Simulation summary

triclinic KHSe3 (001) surface (P-1), t_film = 18.9 Å by DFT-HSE06 => computed minimum direct energy gap 1.867 eV
trigonal Cd3ZnS2Te2 (P3m1) by PBEsol+D3(BJ) (remark: doubtful: the gap is so narrow that the bands may be crossed or inverted) => computed minimum direct energy gap 0.046 eV
orthorhombic Y2S2Se (010) surface (Immm), t_film = 10.7 Å by MVS => computed minimum direct energy gap 2.850 eV
tetragonal CaBiO2I (100) surface (I4mm), t_film = 8.0 Å by DFT-PBEsol => computed minimum direct energy gap 2.340 eV
orthorhombic YSc2N3 (100) surface (Pmmn), t_film = 4.9 Å by HISS => computed minimum direct energy gap 0.660 eV
monoclinic zinc diarsenide (001) surface, t_film = 3.9 Å by optB88-vdW => computed minimum direct energy gap 0.692 eV; vs observed: bulk ZnAs2 (monoclinic, P21/c): band gap = 1.05 eV (exciton optical spectroscopy)
tetragonal In2AsSb (110) surface (I-42d), t_film = 6.7 Å by DFT-HSE06 => computed minimum direct energy gap 1.102 eV; vs observed: InAs0.50Sb0.50 (alloy, zinc blende, F-43m): band gap = 0.11 eV (film, 5 K, magneto-infrared transmission)
RbAgF2 (R-3m), (10-10) surface, 3.5 Å film by DFT-PBEsol => computed minimum direct energy gap 2.688 eV
monoclinic Nb2Sn3S10 (C2/m), nanosheet, 1-layer-thick film by rVV10 => computed minimum direct energy gap 0.509 eV
CoAlCl6 (C2), sheet, 3 layers by GW (G0W0 from r2SCAN) => computed minimum direct energy gap 4.258 eV
orthorhombic HgP2 (100) surface (Pna2_1), t_film = 14.7 Å by HISS => computed minimum direct energy gap 2.392 eV
monoclinic USeO5 (P2_1/m) by HSE06+D3(BJ) => computed minimum direct energy gap 4.130 eV, m_h* (harmonic average over directions) 2.758 m_e
tetragonal TlCuS (P4/nmm) by HSEsol => computed minimum direct energy gap 1.514 eV
tetragonal Ga2GeSe (110) surface (I-42d), t_film = 4.0 Å by DFT-HSE06 => computed minimum direct energy gap 2.050 eV
orthorhombic Rb2PdF3Br (Amm2) by DFT-r2SCAN => computed minimum direct energy gap 1.684 eV
tetragonal dilithium oxide (P4_2/mnm) by HISS => computed minimum direct energy gap 5.971 eV
KLiZnTe2 (C2/m), (100) surface, 12.0 Å film by N12-SX => computed minimum direct energy gap 2.367 eV
orthorhombic SnSiGe2 (010) surface (Pmc2_1), film thickness: 14.2 Å, termination: H by optB86b-vdW => computed minimum direct energy gap 0.356 eV
orthorhombic HfSn2GeO8 (100) surface (Cmmm), t_film = 9.9 Å by HISS+SOC => computed minimum direct energy gap 3.627 eV
tetragonal Cs2CaF4 (001) surface (I4/mmm), t_film = 22.1 Å by HSEsol => computed minimum direct energy gap 7.018 eV
W2S3Te (P2/m) by HSE06+D3 => computed minimum direct energy gap 1.783 eV, m_h* (harmonic average over directions) 0.819 m_e
VNICl3 (P-1), sheet, 2 layers by rev-vdW-DF2 => computed minimum direct energy gap 1.133 eV
monoclinic Ga2AlP3 (010) surface (Cc), t_film = 5.8 Å by DFT-r2SCAN => computed minimum direct energy gap 0.859 eV
tetragonal BaCdAsF (100) surface (P4/nmm), t_film = 8.8 Å by DFT-HSE06 => computed minimum direct energy gap 1.622 eV
orthorhombic MgGaNO (100) surface (Pca2_1), t_film = 14.0 Å by DFT-HSE06 => computed minimum direct energy gap 2.993 eV
trigonal lanthanum lutetium oxide (11-20) surface (P3m1), t_film = 7.5 Å by HSE06@PBE => computed minimum direct energy gap 4.650 eV; vs observed: LaLuO3 (Pnma): optical gap = 5.6 eV (at an unstated temperature, on a single crystal)
rhombohedral PdPbF6 (11-20) surface (R-3m), t_film = 11.0 Å by DFT-HSE06 (remark: doubtful) => computed minimum direct energy gap 3.568 eV
monoclinic divanadium pentoxide (P2_1/c), nanosheet, 2L by HSE06+D3(BJ) => computed minimum direct energy gap 3.967 eV, m_h* (harmonic average over directions) 5.177 m_e; vs observed: bulk V2O5 (Pmmn): smallest direct gap = 2.3 eV (powder, diffuse reflectance)
monoclinic CsNaMgO2 (C2/c) by DFT-r2SCAN => computed minimum direct energy gap 3.960 eV
trigonal PoBiBr (P3m1), nanosheet, 2L by r2SCAN+D3(BJ) => computed minimum direct energy gap 0.682 eV
orthorhombic MgZn2O3 (110) surface (C222_1), t_film = 12.9 Å by HISS => computed minimum direct energy gap 3.873 eV; vs observed: MgZn2O3 (alloy, P63mc): band gap = 3.99 eV (film, optical transmission)
monoclinic In5Ga3Te2Se6 (Cm), nanosheet, 2L by N12 => computed minimum direct energy gap 1.126 eV